Calculated properties

1. BaZnO2 (Cmcm), neutral Ba vacancy, 32-atom cell, from the pure elements: r2SCAN+D4 E$_{form}$ 7.8 eV
2. Hf$_{2}$SnS$_{4}$Se$_{2}$ (Cm, No. 8), 2D sheet, 2 layers thick: DFT (LDA) direction-averaged hole mass m$_{h}$ (harmonic mean) 0.337 mₑ
3. VNbO4 (C2/m), (001) surface, 18.7 Å film: hybrid DFT (HSE06) magnetic moment 0.3 μB per atom
4. MgCuP(11$\bar{2}$0) (P6$_{3}$mc, No. 186), 11.8 Å thick film: DFT-PBEsol IP 3.8 eV
5. L12 PtCu$_{3}$, point defect Mo$_\text{Pt}$, on 1 of 8 sublattice sites: DFT (r2SCAN) a-axis lattice constant 3.686 Å, average distance from the impurity site to the 12 nearest atoms 2.601 Å, relative change in volume per atom 0.186 %
6. Zn$_{2}$SnSiN$_{4}$(110) (Pmn2$_{1}$, No. 31), 8.4 Å thick film: DFT (r2SCAN) CBM depth below vacuum 4.0 eV
7. dinickel silicide (Fm$\bar{3}$m, No. 225): MACE-MPA-0 (machine-learned potential) cell volume per atom 13 Å³ per atom [observed: Ni2Si (P63/mmc): volume = 10.51 Å³/atom (diffraction)]
8. Sr2Ag (C2/m): BEEF-vdW electronic DOS in a window of about ±0.2 eV centered on the Fermi energy 0.762 states/eV per atom